Crystal	Space group	System	experiment	Theory	Volume [Å³ per atom]
MgZrTe₂	P6₃/mmc	-	-	PBEsol	25
ordered InP₀.₂₅Sb₀.₇₅	I4̄2m	-	-	HSE06	32
GaAsAl4N2P4	Cm	-	-	HSE06	17
C₆H₁₂S₂	P1̄	-	-	rVV10	10
SiMnSe4	C2/m	-	-	rVV10	22
Pt₃Ag₇	C2/m	biaxial ε∥ = +0.75%, (001) plane	-	EAM (force field)	16
Sc₂SiSe	R3̄m	uniaxial [112̄0] strain of -1.5%	-	SevenNet-0 (machine-learned potential)	21
Li2US3	C2/m	-	-	SevenNet-0 (machine-learned potential)	20
MgZrIrAl	F-43m	-	-	WC	16
ordered HfTe₀.₂₅Se₀.₇₅	C2	biaxial ε∥ = +1.6%, (010) plane	-	r2SCAN	21
GeSeTe	Immm	under 4.5 GPa pressure	-	rVV10	28
tetragonal yttrium sulfide fluoride	-	-	YSF (P63/mmc): volume 19.88 Å³/atom (diffraction)	AM05	16